{"compound": "HfAg₂RbCsSe₄", "space_group": "P2, monoclinic", "system": "neutral silver vacancy defect (site 2 of 2), 36 atoms per supercell, pure elements as reference", "method": "r2SCAN meta-GGA", "E_f [eV]": 1.4}
{"compound": "Ba2YO3F", "space_group": "P4/nmm", "method": "BLYP", "bulk modulus K [GPa]": 75}
{"compound": "celestine (SrSO4)", "space_group": "Pnma", "system": "(001) surface, 10.3 Å film", "method": "HSEsol", "calculated lowest direct band-gap energy E_dir [eV]": 6.875}
{"compound": "ordered Cd₀.₂Zn₀.₈S₀.₄Te₀.₆", "space_group": "Cm, monoclinic", "system": "(010) surface plane, slab thickness = 4.2 Å", "method": "HSE06 hybrid DFT", "γ_surf [J m-2]": 0.2}
{"compound": "AuV₄C₃", "space_group": "P6₃/mmc, hexagonal", "method": "PET-OMat-S (machine-learned potential)", "E_form [eV/atom]": -0.5}
{"compound": "CdI2-type SiS₂", "system": "molybdenum-on-silicon substitution, substituted fraction x = 1/9", "method": "rVV10", "total magnetic moment per cell [Bohr magnetons]": 2, "highest spin moment of any atom [Bohr magnetons]": 1.283}
{"compound": "ordered MgBr₀.₅I₁.₅", "space_group": "Pm, monoclinic", "system": "sheet, 2L", "method": "DFT-LDA", "electron affinity (EA) [eV]": 3.1}
{"compound": "NiCdRbCsF₆", "space_group": "F4̄3m, cubic", "method": "LDA+U", "remark": "not the ground state", "atomic volume [A^3/atom]": 15}
{"compound": "Al₂Ru₃Ti", "space_group": "P4/mmm, tetragonal", "system": "(101) surface plane, slab thickness = 11.4 Å", "method": "HSE06 hybrid DFT", "remark": "doubtful: it includes the strain energy of another functional's geometry", "γ_surf [J m-2]": 2.8}
{"compound": "chalcopyrite BeGeN₂", "method": "OFR2", "hole effective mass m_h* harmonically averaged over directions [mₑ]": 0.544}
{"compound": "TaLaBa₂O₆", "space_group": "R3̄, rhombohedral", "system": "cobalt-on-tantalum substitution, substituted fraction x = 1/4", "method": "HSE06 hybrid DFT", "calculated gap between the highest occupied and lowest unoccupied levels [eV]": 1.756, "total magnetic moment per cell [Bohr magnetons]": 2, "highest spin moment of any atom [Bohr magnetons]": 1.929}
{"compound": "ZrFr₄Te₄", "space_group": "Fmm2, orthorhombic", "method": "PBE0", "calculated band gap [eV]": 3.5}
{"compound": "ZrCaSiGeO₇", "space_group": "P1, triclinic", "method": "DFT (PBEsol)", "CBM effective mass [mₑ]": 0.56}
{"compound": "InBa₂O₄", "space_group": "I4/mmm, tetragonal", "system": "(001) surface plane, slab thickness = 13.1 Å", "method": "mBEEF", "work function Φ [eV]": 4.3}
{"compound": "YBa₂S₃", "system": "(010) film, around 13 Å in thickness, indices relative to the ordered structure's axes, outermost S exchanged for Se", "method": "DFT (PBEsol)", "work function Φ [eV]": 2.9}
{"compound": "YCaO₂Cl", "space_group": "C2/m, monoclinic", "system": "bromine-on-chlorine substitution, substituted fraction x = 1/6", "method": "r2SCAN meta-GGA", "substitution energy [eV]": 0.4}
{"compound": "PdNiSe₂", "space_group": "Pnnm, orthorhombic", "method": "r2SCAN meta-GGA", "density [g/cm^3]": 7.844, "avg. NN distance r_NN [Å]": 2.448, "avg. distance from Pd to its 8 NNs [Å]": 2.677, "avg. distance from Ni to its 8 NNs [Å]": 2.607}
{"compound": "ZrTi₂HfO", "space_group": "P4/mmm, tetragonal", "method": "TM", "density of electronic states g(E) within roughly 0.4 eV on either side of the Fermi level [states/eV per atom]": 0.884}
{"compound": "ordered Ga₀.₅In₀.₅As", "space_group": "Pmc2₁, orthorhombic", "method": "DFT-LDA", "remark": "doubtful: it includes the strain energy of another functional's geometry", "E_form [eV/atom]": -0.2}
{"compound": "Hf4Ag3AuCu16", "space_group": "P-43m", "method": "MACE-MPA-0 (machine-learned potential)", "E_form [eV/atom]": -0.2}
{"compound": "Bi₂TmO₄Cl", "space_group": "P4/mmm, tetragonal", "system": "neutral bismuth vacancy defect, supercell of 32 atoms", "method": "DFT (PBEsol)", "average outward relaxation of the first-neighbor shell around the defect [Å]": 0.290, "maximum host-atom displacement Δr_max [Å]": 0.301}
{"compound": "Al₂Pt₃Mg₃", "space_group": "P6₃/mcm, hexagonal", "system": "neutral platinum self-interstitial, 32 atoms per supercell, pure elements as reference", "method": "DFT-LDA", "remark": "doubtful: it includes the strain energy of another functional's geometry", "E_f [eV]": 0.1}
{"compound": "Ni₅Co₄Fe₄", "space_group": "I4/m, tetragonal", "system": "(100) surface plane, slab thickness = 13.4 Å", "method": "r2SCAN meta-GGA", "net magnetization [μ_B/atom]": 1.8}
{"compound": "Li₃ClI₂", "space_group": "Imm2, orthorhombic", "system": "selenium-on-iodine substitution, substituted fraction x = 1/10", "method": "r2SCAN+D3(BJ)-ATM", "calculated largest E_g near the Fermi energy [eV]": 3.533, "calculated gap between the highest occupied and lowest unoccupied levels [eV]": 1.033}
{"compound": "ZrPt5Zn4", "space_group": "P4/mmm", "method": "GAM", "density of electronic states g(E) within roughly 0.4 eV on either side of the Fermi level [states/eV per atom]": 0.358}
{"compound": "Ba3Ga2", "space_group": "C2/c", "system": "(110) surface, 18.4 Å film", "method": "optPBE-vdW", "calculated band gap [eV]": 0.0}
{"compound": "MoNbW₆Ta₂", "space_group": "Amm2, orthorhombic", "method": "HSE06 hybrid DFT", "atomic volume [A^3/atom]": 16}
{"compound": "zinc-blende InP", "space_group": "F-43m", "method": "DSH", "calculated largest E_g near the Fermi energy [eV]": 1.319, "calculated gap between the highest occupied and lowest unoccupied levels [eV]": 1.319, "observed": "band gap 1.29 eV (zinc-blende)"}
{"compound": "TiRuAl5", "space_group": "P4/mmm", "system": "Zr substituting for Ti, 1 in 4", "method": "r2SCAN+SOC", "density of electronic states g(E) within roughly 0.4 eV on either side of the Fermi level [states/eV per atom]": 0.380}
{"compound": "V₂HfB₆", "space_group": "P6/mmm, hexagonal", "system": "(101̄0) surface plane, slab thickness = 4.6 Å", "method": "r2SCAN meta-GGA", "work function Φ [eV]": 5.4}
{"compound": "Sc₂Ca₂Sb₂P", "space_group": "I4/mmm, tetragonal", "system": "neutral phosphorus on the antimony site, supercell of 35 atoms", "method": "DFT-LDA", "density of electronic states g(E) within roughly 0.4 eV on either side of the Fermi level [states/eV per atom]": 0.630}
{"compound": "V₃S₄", "space_group": "P6₃/m, hexagonal", "method": "r2SCAN meta-GGA", "cell length a [Å]": 9.088, "c [Å]": 3.235, "density [g/cm^3]": 4.035, "avg. NN distance r_NN [Å]": 2.334, "avg. distance from V to its 8 NNs [Å]": 2.479, "observed": "a = 9.104, c = 3.297 Å (170 K, diffraction)"}